First-principles data

βII-trilithium vanadate, pressure: 12 GPa by PBEsol => computed lowest direct band-gap energy E_dir 3.294 eV [experimental value: Li3VO4 (Pmn21) at ambient pressure: optical gap = 3.87 eV (single crystal, UV-visible transmission edge)]
ScAl3O6 (space group Cm) by TPSS => computed lowest direct band-gap energy E_dir 4.483 eV
Mo2SSe3 (space group P3m1) by GW (G0W0@PBE) => computed lowest direct band-gap energy E_dir 1.598 eV
anatase hafnium(IV) oxide by HSE06@PBE => computed lowest direct band-gap energy E_dir 6.508 eV [experimental value: HfO2 (monoclinic, P21/c): smallest direct gap = 5.61 eV (powder, 300 K, diffuse reflectance)]
rocksalt magnesium monoxide, biaxial ε_∥ = +2.4%, (001) plane by GW (G0W0@PBE) => computed lowest direct band-gap energy E_dir 6.765 eV [experimental value: unstrained MgO (magnesia, Fm-3m): band gap = 7.8 eV]
Mg2TiGeO6 (space group R3) by GW (G0W0@PBEsol) => computed lowest direct band-gap energy E_dir 5.629 eV
Pb4S3Se (space group Cmmm), +1.5% biaxial strain in the (001) plane by TASK => computed lowest direct band-gap energy E_dir 1.481 eV
lithium scandium oxide (space group I4_1/amd) by PBEsol => computed lowest direct band-gap energy E_dir 3.873 eV
InAlGa2S6 (space group Cm) by HSE06@PBE => computed lowest direct band-gap energy E_dir 2.639 eV
MgZn3S2Se2 (space group P3m1) by PBE0 => computed lowest direct band-gap energy E_dir 3.338 eV
strontium monosulfide (space group Fm-3m), in the unit cell of SrSe by PBE0@PBE => computed lowest direct band-gap energy E_dir 4.685 eV [experimental value: unstrained SrS (NaCl type, Fm-3m): smallest direct gap = 4.83 eV (single crystal, 2 K, direct gap at X point)]
AgGaTe2 (space group I-42d) by r²SCAN => computed lowest direct band-gap energy E_dir 0.714 eV [experimental value: band gap = 1.35 eV (chalcopyrite)]
BiSbTe3 (space group R3m), pressure: 1.5 GPa by HSEsol => computed lowest direct band-gap energy E_dir 0.221 eV
CaCu2O2 (space group I4_1/amd), biaxial ε_∥ = -2%, (001) plane by PBE => computed lowest direct band-gap energy E_dir 1.395 eV
MgScGaO4 (space group R3m), +1% uniaxial deformation along [0001], cell otherwise fixed by mBJ => computed lowest direct band-gap energy E_dir 5.358 eV
HfSn2GeO8 (space group Pmmm), biaxial ε_∥ = -0.8%, (100) plane by PBEsol => computed lowest direct band-gap energy E_dir 1.281 eV
BaSrHfTiO6 (space group Pmmm) by HSE06 => computed lowest direct band-gap energy E_dir 3.895 eV
potassium aluminium molybdate (space group P-3m1), pressure: 1.5 GPa by HSE06@PBE => computed lowest direct band-gap energy E_dir 5.752 eV
Al4PAs3 (space group Pmm2), +0.75% biaxial strain in the (001) plane by RPBE => computed lowest direct band-gap energy E_dir 1.545 eV
HfZr2O6 (space group P-3m1), pressure: 2 GPa by GLLB-SC => computed lowest direct band-gap energy E_dir 6.375 eV
lithium bromide, nanosheet by PBEsol => computed lowest direct band-gap energy E_dir 5.452 eV
WMoS3Se, nanosheet, in-plane uniaxial ε = -1.6%, ⊥ shortest lattice translation by GFN1-xTB (tight binding) => computed lowest direct band-gap energy E_dir 1.838 eV
gallium mononitride (space group P6_3/mmc) by rev-vdW-DF2 => computed lowest direct band-gap energy E_dir 1.631 eV [experimental value: GaN (wurtzite, P63mc): band gap = 3.5 eV (300 K)]
orthorhombic indium(II) sulfide, pressure: 1 GPa by PBE0@PBE => computed lowest direct band-gap energy E_dir 2.737 eV [experimental value: InS (orthorhombic, Pnnm) at ambient pressure: smallest direct gap = 2.58 eV (single crystal, 10 K, optical absorption)]